With PET-MAD-S 1.6 (machine-learned potential), we obtain for Mg4SeTe3 [#160] a volume of 31.8 Å³/atom. Calculations on Mg2Cu4SiGeSe7S [#6] with r²SCAN yield a volume of 21.8 Å³/atom. Calculations on ZrBrCl [R3m] with rVV10 yield a volume of 23.6 Å³/atom. With r²SCAN, we obtain for Al4Co2Ir [#166] a volume of 13.4 Å³/atom. Calculations on AuAg5Ti4 [#38] with r²SCAN yield a volume of 17.2 Å³/atom. Calculations on Mg2TiO4 [P-1] with MACE-MPA-0 (machine-learned potential) yield a volume of 12.1 Å³/atom. Calculations on Ta6W5Mo [Immm] with GGA-PBEsol yield a volume of 16.5 Å³/atom. Calculations on Sr2OTe [#63] with GGA-PBEsol yield a volume of 27.5 Å³/atom. Calculations on Ni2TiHfSi2 [#160] with GAM yield a volume of 14.8 Å³/atom. Calculations on PtNi3Pd8Co4 [#160] with EAM (force field) yield a volume of 13.3 Å³/atom. With r²SCAN, we obtain for AlCoRuTi [#216] a volume of 12.9 Å³/atom. With r²SCAN+rVV10, we obtain for MoNbV2Te8 [#25] (remark: doubtful) a volume of 26.2 Å³/atom. Calculations on AlGa2N3 [Cmc21] with r²SCAN yield a volume of 11.1 Å³/atom. With SevenNet-l3i5 (machine-learned potential), we obtain for Bi3PtBa [#31] a volume of 32.0 Å³/atom. With r²SCAN, we obtain for Y4RuIr2 [R-3m] a volume of 22.3 Å³/atom. Calculations on GdOCl [P4/nmm] with GGA-PBEsol yield a volume of 16.9 Å³/atom. Calculations on W2Mo2Ru10AgIr [Imm2] with SevenNet-0 (machine-learned potential) yield a volume of 14.8 Å³/atom. Calculations on Lu6TeO12 [#148] with r²SCAN+D3(BJ) yield a volume of 12.8 Å³/atom. With r²SCAN, we obtain for CrTa3 [#123] a volume of 16.4 Å³/atom. With PET-OMat-S (machine-learned potential), we obtain for In2Ni [#70] a volume of 18.8 Å³/atom. With MACE-MPA-0 (machine-learned potential), we obtain for ZnCd7S8 [Cm] a volume of 25.5 Å³/atom. With HSE06, we obtain for Cd2Mg2S3Te [#160] a volume of 26.6 Å³/atom. With r²SCAN, we obtain for BiScSr2O6 [#14] a volume of 13.8 Å³/atom. Calculations on Pd4ZrHf3Ge4 [#8] with r²SCAN yield a volume of 17.5 Å³/atom. Calculations on AlCu6Li [#38] with r²SCAN yield a volume of 11.9 Å³/atom. Calculations on Ti2CaSrF12 [#166] with HSE06 yield a volume of 12.7 Å³/atom. Calculations on ZnInGa [C2/m] with GGA-PBEsol yield a volume of 19.3 Å³/atom. Calculations on AlIn4P3SbAs [#8] with HSE06 yield a volume of 26.7 Å³/atom. Calculations on Al3ScHf [#5] with GGA-PBEsol yield a volume of 18.3 Å³/atom. With r²SCAN, we obtain for AgTeF6 [Fm-3m] a volume of 19.7 Å³/atom. With MACE-MPA-0 (machine-learned potential), we obtain for barite (BaSO4) a volume of 15.2 Å³/atom. In the lab, it shows a volume of 14.44 Å³/atom (diffraction). Calculations on NiCuRuW [#47] with r²SCAN yield a volume of 12.8 Å³/atom.